DFT results

TiO2 (space group I41/amd), anatase structure by RPBE → a 3.823 angstrom, unit-cell parameter c 9.799 angstrom
Y-doped polar orthorhombic HfO₂ (Pca2₁) with Y on 12.5% of cation sites and charge-compensating vacancies on 3.12% of O sites, (001) film at -2% biaxial strain, one quasi-random Hf28Y4O62 cell by GGA-PBEsol (remark: not checked against measurements) → lattice constant a 5.134 angstrom, cell parameter b 4.954 angstrom, c lattice parameter 5.175 angstrom
(Be, Ti)-codoped GaN in the rocksalt structure (12.5% and 12.5% of cation sites, respectively), stress-free, one quasi-random Ga36Be6Ti6N48 cell by GGA-PBEsol (remark: not checked against measurements) → lattice constant a 4.215 angstrom
polar Pca2₁ ZrO₂ with anion-site C at 1.56% and charge-compensating O vacancies at 1.56% of the O sites, stress-free, Zr32CO62 cell by r²SCAN (remark: not checked against measurements) → lattice constant a 5.264 angstrom, cell parameter b 5.093 angstrom, c lattice parameter 5.118 angstrom
Be-doped rock-salt CaO (8 Be replacing Ca in 16 formula units), one quasi-random cell, stress-free, space group P1, pseudocubic axes a ≤ b ≤ c by r2SCAN+rVV10 (remark: not checked against measurements; the rock-salt cell is probably only metastable; the rock-salt cell is partly reconstructed) → a 4.447 angstrom, unit-cell edge length b 4.512 angstrom, unit cell parameter c 4.703 angstrom, V per formula unit 23.56 Å3, maximum lattice angle deviation from 90° 2.8 degrees
zinc blende AlN with Be on 12.5% of the cation sites and Ti on 12.5% of the cation sites, stress-free, one quasi-random Al36Be6Ti6N48 cell by DFT-LDA (remark: not checked against measurements) → lattice constant a 4.323 angstrom
(Ca, Ti)-codoped Al₀.₆₇Sc₀.₃₃N in the rocksalt structure (2.08% and 2.08% of cation sites, respectively), stress-free, one quasi-random Al30Sc16TiCaN48 cell by GGA-PBEsol (remark: not checked against measurements) → lattice constant a 4.233 angstrom
PtCoO2 (space group R-3m), delafossite structure by GGA-PBEsol → a 2.810 angstrom, unit-cell parameter c 17.712 angstrom; vs experimental value: a = 2.82, c = 17.8 Å (delafossite)
layered hexagonal AlN alloyed with Be and Sn (25% and 25% of the cation sublattice, respectively), flat layers imposed, stress-free, one quasi-random Al24Be12Sn12N48 cell by r2SCAN+rVV10 (remark: not checked against measurements) → lattice constant a 3.262 angstrom, c lattice parameter 4.593 angstrom
rock salt AlN with Si on 4.17% of the cation sites and C on 4.17% of the anion sites, stress-free, one quasi-random Al46Si2C2N46 cell by r²SCAN (remark: not checked against measurements) → lattice constant a 4.041 angstrom
(Mg, Hf)-codoped Al₀.₇₅Sc₀.₂₅N in the rocksalt structure (2.08% and 2.08% of cation sites, respectively), stress-free, one quasi-random Al34Sc12HfMgN48 cell by GGA-PBEsol (remark: not checked against measurements) → lattice constant a 4.191 angstrom
polar orthorhombic (Pca21) HfO2 with Sc on 9.38% of the cation sites and V on 9.38% of the cation sites, stress-free, one quasi-random Hf26Sc3V3O64 cell by GGA-PBEsol (remark: not checked against measurements) → lattice constant a 5.251 angstrom, cell parameter b 4.987 angstrom, c lattice parameter 5.030 angstrom
Hf₀.₂₅Zr₀.₇₅O₂ (Pca2₁) doped with Ti at 6.25% of the cation sublattice, stress-free, one quasi-random Zr23Hf7Ti2O64 cell by r²SCAN (remark: not checked against measurements) → lattice constant a 5.276 angstrom, cell parameter b 5.042 angstrom, c lattice parameter 5.075 angstrom
rutile-structured TiO₂ with 2 lanthanum substituted for titanium and 2 interstitially incorporated lithium per 8 formula units, lowest arrangement found, stress-free, space group P1, the ideal rutile cell's axes a ≤ b by GGA-PBEsol (remark: not checked against measurements; the rutile cell is partly reconstructed) → a 5.127 angstrom, unit-cell edge length b 5.189 angstrom, unit cell parameter c 3.173 angstrom, V per formula unit 40.07 Å3, maximum lattice angle deviation from 90° 13.6 degrees
Cd-substituted ZnO in the layered hexagonal phase, kept flat, with Cd at 8.33% cation-site occupancy, clamped to the wurtzite phase's (0001) plane at +2% biaxial strain, one quasi-random Zn44Cd4O48 cell by r2SCAN+rVV10 (remark: not checked against measurements) → lattice constant a 3.322 angstrom, c lattice parameter 4.718 angstrom
layered hexagonal AlN alloyed with Zn and Hf (16.7% and 16.7% of the cation sublattice, respectively), flat layers imposed, clamped to the wurtzite phase's (0001) plane at 0% biaxial strain, one quasi-random Al32Zn8Hf8N48 cell by DFT-LDA (remark: not checked against measurements) → lattice constant a 3.193 angstrom, c lattice parameter 4.553 angstrom
layered hexagonal (held flat) AlN with Ca on 16.7% of the cation sites and Si on 16.7% of the cation sites, clamped to the wurtzite phase's (0001) plane at +3% biaxial strain, one quasi-random Al32Ca8Si8N48 cell by r²SCAN (remark: not checked against measurements) → lattice constant a 3.281 angstrom, c lattice parameter 4.457 angstrom
layered hexagonal Al₀.₇₅Sc₀.₂₅N (layers constrained to be planar) co-doped with 8.33% Si on the cation sublattice and 8.33% C on the anion sublattice, stress-free, one quasi-random Al32Sc12Si4C4N44 cell by GGA-PBEsol (remark: not checked against measurements) → lattice constant a 3.388 angstrom, c lattice parameter 4.284 angstrom
AlSb (space group F4̄3m) by GGA-PBEsol → a 6.158 angstrom; vs experimental value: a = 6.13 Å (zincblende, 293 K)
perovskite CaTiO₃/CaHfO₃ (110) superlattice, 1 and 1 cation planes in turn, stress-free, space group P21/c, pseudocubic axes a ≤ b by r2SCAN+rVV10 (remark: not checked against measurements) → a 3.885 angstrom, unit-cell edge length b 3.887 angstrom, unit cell parameter c 3.949 angstrom, V per formula unit 59.62 Å3, average cation–anion–cation bond angle between linked octahedra 149.0 degrees, maximum lattice angle deviation from 90° 1.5 degrees
BaTiO₃ (perovskite, 8 f.u. cell, 4 Y in place of Ba, 4 Al in place of Ti), one quasi-random cell, stress-free, space group P1, pseudocubic axes a ≤ b ≤ c by DFT-LDA (remark: not checked against measurements) → a 3.801 angstrom, unit-cell edge length b 3.809 angstrom, unit cell parameter c 3.853 angstrom, V per formula unit 55.78 Å3, maximum lattice angle deviation from 90° 0.1 degrees
layered hexagonal AlN alloyed with Mg and Si (16.7% and 16.7% of the cation sublattice, respectively), flat layers imposed, clamped to the wurtzite phase's (0001) plane at +3% biaxial strain, one quasi-random Al32Mg8Si8N48 cell by GGA-PBEsol (remark: not checked against measurements) → lattice constant a 3.220 angstrom, c lattice parameter 4.267 angstrom
polar orthorhombic (Pca21) HfO2 with Sc on 6.25% of the cation sites and Mo on 3.12% of the cation sites, stress-free, one quasi-random Hf29Sc2MoO64 cell by DFT-LDA (remark: not checked against measurements) → lattice constant a 5.177 angstrom, cell parameter b 4.967 angstrom, c lattice parameter 4.992 angstrom
Ca-doped polar orthorhombic Hf₀.₇₅Zr₀.₂₅O₂ (Pca2₁) with Ca on 6.25% of cation sites and charge-compensating vacancies on 3.12% of O sites, stress-free, one quasi-random Hf23Zr7Ca2O62 cell by r²SCAN (remark: not checked against measurements) → lattice constant a 5.265 angstrom, cell parameter b 5.044 angstrom, c lattice parameter 5.108 angstrom
wurtzite GaN co-doped with Be (4.17% of cation sites) and Si (4.17% of cation sites), stress-free, one quasi-random Ga44Be2Si2N48 cell by DFT-LDA (remark: not checked against measurements) → lattice constant a 3.129 angstrom, c lattice parameter 5.102 angstrom
layered hexagonal GaN alloyed with Ca and Hf (16.7% and 16.7% of the cation sublattice, respectively), flat layers imposed, clamped to the wurtzite phase's (0001) plane at -2% biaxial strain, one quasi-random Ga32Ca8Hf8N48 cell by r2SCAN+rVV10 (remark: not checked against measurements) → lattice constant a 3.281 angstrom, c lattice parameter 5.396 angstrom
wurtzite-structure Zn₀.₆₇Mg₀.₃₃O with 4.17% cation-site occupancy by indium and 2.08% charge-compensating metal-site vacancies, stress-free, one quasi-random Zn29Mg16In2O48 cell by r2SCAN+rVV10 (remark: not checked against measurements) → lattice constant a 3.272 angstrom, c lattice parameter 5.092 angstrom
(Li, Ti)-codoped AlN in the rocksalt structure (8.33% and 16.7% of cation sites, respectively), stress-free, one quasi-random Al36Ti8Li4N48 cell by GGA-PBEsol (remark: not checked against measurements) → lattice constant a 4.091 angstrom
layered hexagonal AlN alloyed with Ga and Gd (8.33% and 8.33% of the cation sublattice, respectively), flat layers imposed, stress-free, one quasi-random Al40Ga4Gd4N48 cell by GGA-PBEsol (remark: not checked against measurements) → lattice constant a 3.370 angstrom, c lattice parameter 4.287 angstrom
Ca-substituted ZnO in the layered hexagonal phase, kept flat, with Ca at 25% cation-site occupancy, clamped to the wurtzite phase's (0001) plane at -3% biaxial strain, one quasi-random Zn36Ca12O48 cell by r²SCAN (remark: not checked against measurements) → lattice constant a 3.277 angstrom, c lattice parameter 5.601 angstrom
ZB Zn₀.₆₇Mg₀.₃₃O containing cerium dopants on 4.17% of cation sites and compensating cation vacancies at a site fraction of 4.17%, stress-free, one quasi-random Zn28Mg16Ce2O48 cell by DFT-LDA (remark: not checked against measurements) → lattice constant a 4.514 angstrom
layered hexagonal AlN alloyed with Mg and Ge (12.5% and 12.5% of the cation sublattice, respectively), flat layers imposed, stress-free, one quasi-random Al36Mg6Ge6N48 cell by GGA-PBEsol (remark: not checked against measurements) → lattice constant a 3.333 angstrom, c lattice parameter 4.211 angstrom